- Al<sub>4</sub>ZnMgS<sub>8</sub> (space group F-43m), using the MgZnAl<sub>4</sub>Se<sub>8</sub> cell parameters: HSE06@PBE computed direct gap E<sub>g</sub>,dir 2.937 eV
- Ca<sub>3</sub>NSb (space group Pm-3m): GGA-PBEsol atomic volume 22 A^3/atom; vs observed: volume 22.87 Å³/atom (diffraction)
- PbCo<sub>3</sub>MnSi<sub>3</sub> (space group R3): MACE-MPA-0 (machine-learned potential) atomic volume 13 A^3/atom
- Rb2PdAgF6 (space group Fm-3m), on the lattice of K2PdAgF6: r2SCAN+SOC density of states within about 0.2 eV of the Fermi energy 0.395 states/eV per atom
- AlInMgO<sub>4</sub> (space group Imma), -1.5% isotropic strain within the (001) plane: GGA-PBEsol computed direct gap E<sub>g</sub>,dir 2.769 eV
- Cd2SSe (space group P3m1), +1% uniaxial strain along [0001]: HSE computed E<sub>g</sub> 1.8 eV
- Ta<sub>6</sub>BSi<sub>2</sub> (space group P-62m): GGA-PBE ρ 13.65 g/cc, average distance from each atom to its closest neighbor 2.556 Å, lattice constant a 6.942 Å, unit-cell parameter c 3.360 Å, Ta-site bond distance averaged over the first neighbor shell 2.775 Å
- GaInPSb (space group P3m1): LDA density of states within about 0.2 eV of the Fermi energy 0.175 states/eV per atom
- V4GaTe8 (space group F-43m): LDA magnetic moment 0.5 Bohr magnetons per atom
- MoWV<sub>2</sub>Te<sub>8</sub> (space group P3m1): rev-vdW-DF2 magnetic moment 0.1 Bohr magnetons per atom
- Al<sub>2</sub>TeSe (space group R3m): r2SCAN+rVV10 enthalpy of formation -0.6 eV atom⁻¹
- SiGe<sub>2</sub>C (space group P-4m2), +0.5% uniaxial strain parallel to [100]: PET-MAD-S 1.6 (machine-learned potential) (remark: without LO-TO splitting) highest Γ-point phonon frequency 584 cm^-1